Calculated properties

Crystal  Space group  Functional  Result  measured
monoclinic Tl₂ScPuSe₄  P2/m  r2SCAN+rVV10 shifted to the HSE06 gap  refractive index n_b at 589 nm 2.50; index of refraction at 589 nm for light polarized 6° from the c-axis 3.05; 589 nm index of refraction with vibration direction approximately normal to (100) 3.18  -
trigonal LiVTeO₆  P3̄1c  r2SCAN shifted to the HSE06 gap  n(E ⊥ c) at 589 nm 2.46; refractive index n_c at 589 nm 2.20  -
monoclinic Cs₂SnS₁₄  P2₁/c  r2SCAN+rVV10 shifted to the HSE06 gap  refractive index at 589 nm normal to the bc plane 2.40; refractive index n_c at 589 nm 2.44; refractive index n_b at 589 nm 2.47  -
triclinic Ag₂PbAuCl₆  P1̄  r2SCAN+rVV10 shifted to the HSE06 gap  589 nm refractive index along an indicatrix axis inclined at 39° to b 1.75; real part of the refractive index at 589 nm with the electric field 63° off the a axis 2.03; index of refraction at 589 nm for light polarized 20° from the c-axis 2.20  -
NASICON-type NaSn₂(PO₄)₃  R3̄  r2SCAN shifted to the HSE06 gap  n(E ⊥ c) at 589 nm 1.61; refractive index n_c at 589 nm 1.62  -
monoclinic Mn₂Pd₃O₈  C2/m  r2SCAN+U shifted to the HSE06 gap  refractive index n_b at 589 nm 3.33; index of refraction at 589 nm for light polarized 32° from the c-axis 3.36; real part of the refractive index at 589 nm with the electric field 46° off the a axis 3.86  -
triclinic C₁₃H₂₀ClN₃O₂  P1̄  r2SCAN+rVV10 shifted to the HSE06 gap  589 nm refractive index along an indicatrix axis inclined at 41° to b 1.54; 589 nm refractive index along an indicatrix axis inclined at 54° to b 1.81; real part of the refractive index at 589 nm with the electric field 38° off the a axis 1.96  -
K5Y2Si4O13F  P21/m  r2SCAN shifted to the HSE06 gap  index of refraction at 589 nm for light polarized 37° from the c-axis 1.61; real part of the refractive index at 589 nm with the electric field 34° off the a axis 1.62; refractive index n_b at 589 nm 1.63  -
monoclinic Na₂(HPO₃F)₂·5H₂O  C2/c  r2SCAN+rVV10 shifted to the HSE06 gap  refractive index approximately perpendicular to (001) at a wavelength of 589 nm 1.43; refractive index n_b at 589 nm 1.44; real part of the refractive index at 589 nm with the electric field 10° off the a axis 1.46  -
rhombohedral CsTl₂PBr₆  R3m  r2SCAN+rVV10 shifted to the HSE06 gap  n(E ⊥ c) at 589 nm 2.33; refractive index n_c at 589 nm 2.43  -
matlockite-type BaBrF  P4/nmm  r2SCAN+rVV10 shifted to the HSE06 gap  n(E ⊥ c) at 589 nm 1.80; refractive index n_c at 589 nm 1.79  refractive index = 1.738 (powder, at 589 nm, in the basal plane, grain immersion in white light), refractive index = 1.724 (powder, at 589 nm, along c, grain immersion in white light)
tetragonal NaCa₂AcO₄  I4/mmm  r2SCAN shifted to the HSE06 gap  n(E ⊥ c) at 589 nm 1.87; refractive index n_c at 589 nm 1.88  -
tetragonal BiOSe  I4/mmm  r2SCAN shifted to the HSE06 gap  n(E ⊥ c) at 589 nm 3.15; refractive index n_c at 589 nm 3.54  -
orthorhombic NaSeF₅  Pnma  r2SCAN shifted to the HSE06 gap  refractive index along the a axis at 589 nm 1.55; refractive index n_b at 589 nm 1.56; refractive index n_c at 589 nm 1.44  -
monoclinic In₃SbTe₆  P2₁/m  r2SCAN+rVV10 shifted to the HSE06 gap  refractive index n_b at 589 nm 3.76; real part of the refractive index at 589 nm with the electric field 24° off the a axis 4.39; index of refraction at 589 nm for light polarized 50° from the c-axis 4.38  -
tetragonal Zr₂OsPdSb₂  I4̄2d  r2SCAN shifted to the HSE06 gap  n(E ⊥ c) at 589 nm 5.41; refractive index n_c at 589 nm 5.34  -
triclinic Ba₂SeS₆  P1̄  r2SCAN+rVV10 shifted to the HSE06 gap  real part of the refractive index at 589 nm with the electric field 35° off the a axis 2.44; 589 nm refractive index along an indicatrix axis inclined at 47° to b 2.66; 589 nm refractive index along an indicatrix axis inclined at 43° to b 3.04  -
monoclinic GdNiB₅O₁₀  P2₁/c  r2SCAN+U shifted to the HSE06 gap  real part of the refractive index at 589 nm with the electric field 10° off the a axis 1.76; refractive index n_b at 589 nm 1.79; refractive index approximately perpendicular to (001) at a wavelength of 589 nm 1.80  -
monoclinic ferrous titanate (FeTiO₃)  Cc  r2SCAN+U shifted to the HSE06 gap  index of refraction at 589 nm for light polarized 11° from the c-axis 2.45; real part of the refractive index at 589 nm with the electric field 21° off the a axis 2.63; refractive index n_b at 589 nm 2.79  FeTiO3 (ilmenite, R-3): refractive index = 2.7 (at 589 nm, in the basal plane)
monoclinic CeBr₂Cl  P2₁/m  r2SCAN+U shifted to the HSE06 gap  index of refraction at 589 nm for light polarized 30° from the c-axis 1.88; real part of the refractive index at 589 nm with the electric field 56° off the a axis 1.91; refractive index n_b at 589 nm 1.94  -
hexagonal barium hydroxybromide (Ba(OH)Br)  P6₃mc  r2SCAN shifted to the HSE06 gap  n(E ⊥ c) at 589 nm 1.72; refractive index n_c at 589 nm 1.73  -
orthorhombic (NH₄)₂BeF₄  Pnma  r2SCAN+rVV10 shifted to the HSE06 gap  refractive index along the a axis at 589 nm 1.42; refractive index n_b at 589 nm 1.40; refractive index n_c at 589 nm 1.41  refractive index = 1.401 (powder, at 589 nm, middle principal value, grain immersion in white light), refractive index = 1.397 (powder, at 589 nm, least principal value, grain immersion in white light)
rhombohedral CeIrH₆  R3̄m  r2SCAN shifted to the HSE06 gap  n(E ⊥ c) at 589 nm 2.30; refractive index n_c at 589 nm 2.33  -
monoclinic NpS₂Br₂  C2/m  r2SCAN+rVV10 shifted to the HSE06 gap  index of refraction at 589 nm for light polarized 7° from the c-axis 2.39; 589 nm index of refraction with vibration direction approximately normal to (100) 2.50; 589 nm refractive index along an indicatrix axis inclined at 4° to b 3.04  -